CsSc(SeO3)2 (Pnma, No. 62)
functional: revPBE
remark: it relaxed far from the starting structure
theoretical least direct gap: 4.14 eV
experiment: optical gap = 5.2 eV (298 K, UV-vis diffuse reflectance)

VMoO5 (P4/n, No. 85)
functional: optB88-vdW
theoretical band gap: 0.6 eV
experiment: optical gap = 0.9 eV (direct allowed plot, lower of two edges, photoacoustic spectroscopy)

K2ReH9 (P-62m, No. 189)
functional: B3LYP
lattice constant a: 9.665 Å
lattice constant c: 5.662 Å
experiment: a = 9.607, c = 5.508 Å (diffraction)

BiTeCl (P63mc)
functional: HSE06
theoretical least direct gap: 2.18 eV
experiment: band gap = 0.7 eV (polar hexagonal layered, optical spectroscopy)

NaNO2 (Imm2)
functional: r²SCAN+rVV10
isotropic shear modulus: 13.2 GPa
isotropic Young's modulus: 34.9 GPa
isotropic Poisson's ratio: 0.326
elastic constant C11: 41.3 GPa
elastic constant C12: 29.0 GPa
elastic constant C13: 11.6 GPa

TbInO3 (P6_3cm, No. 185), with r2SCAN cell and atomic positions
functional: mTASK
remark: 4f levels left out
theoretical least direct gap: 4.01 eV

alpha-Fe2O3
functional: vdW-DF-cx
remark: in its own antiferromagnetic order
net magnetic moment: 0.0 μB per atom
experiment: saturation moment per atom = 0.002 μB (α (hematite), in a saturating field, along perpendicular to [111], weak ferromagnetic moment of canted antiferromagnet)

CrBr3 (R-3)
functional: BLYP
remark: it relaxed far from the starting structure; the highest polar mode's
TO phonon at Γ: 276 cm⁻¹

ZrSeS (P3m1, No. 156), structure from r2SCAN with the rVV10 vdW correction
functional: B3LYP
remark: it relaxed far from the starting structure
theoretical band gap: 1.7 eV
experiment: ZrSeS (P-3m1): band gap = 1.46 eV (single crystal, n-type, approximate)

CdMoTeO6 (P-42_1m, No. 113)
functional: r²SCAN+rVV10, corrected for spin-orbit coupling
theoretical band gap: 3.4 eV
experiment: band gap = 3.59 eV (tetragonal)

CaO
functional: HSEsol
formation energy: -3.1 eV per atom
experiment: formation enthalpy = -635.1 kJ/mol (cubic, 298 K)

pyrite-type RhSe2
functional: PBE+D3
spin moment of Rh: 0.00 μB

Cr2GaC (P6_3/mmc, No. 194)
functional: revPBE
elastic constant C33: 293 GPa
elastic constant C44: 114 GPa
elastic constant C66: 111 GPa

cubic Mg2Sn
functional: rev-vdW-DF2
lattice constant a: 6.778 Å
experiment: a = 6.759 Å (diffraction)

eulytine (Bi4Si3O12)
functional: PBE0
theoretical band gap: 6.1 eV
experiment: optical gap = 4.35 eV (single crystal, transmission cut-off wavelength)

NaMgF3 (Pnma, No. 62)
functional: vdW-DF3-opt2
volume: 11 Å³ per atom
experiment: volume = 11.15 Å³/atom (25 K, diffraction)

C15 TaCo2 (Fd-3m, No. 227)
functional: vdW-DF-cx
spin moment of Co: 0.32 μB

TaCl3 (C2/m)
functional: revTPSS
lattice constant a: 6.196 Å
lattice constant b: 9.831 Å
lattice constant c: 7.892 Å
cell angle β: 103.13 degrees

Fe3Al2Si3O12 (Ia-3d)
functional: r²SCAN+U
elastic constant C33: 307 GPa
elastic constant C44: 95.0 GPa
elastic constant C66: 95.0 GPa
experiment: C44 = 94.4 GPa (almandine garnet, single crystal, 293 K, natural garnet)

Cs2HfF6 (P-3m1, No. 164)
functional: rVV10
formation energy: -3.6 eV per atom

ScAg2 (I4/mmm), on the r2SCAN structure
functional: RPA
cohesive energy: 3.43 eV per atom

perovskite RbCoF3
functional: RPBE
spin moment of Co: 2.56 μB
experiment: RbCoF3 (phase not stated): ordered moment = 3 μB (for Co, 4.2 K)

half-Heusler MnIrSn
functional: r²SCAN+D3
formation energy: -0.3 eV per atom

ottemannite Sn2S3
functional: r²SCAN
formation energy: -0.5 eV per atom
experiment: formation enthalpy = -63 kcal/mol (298 K)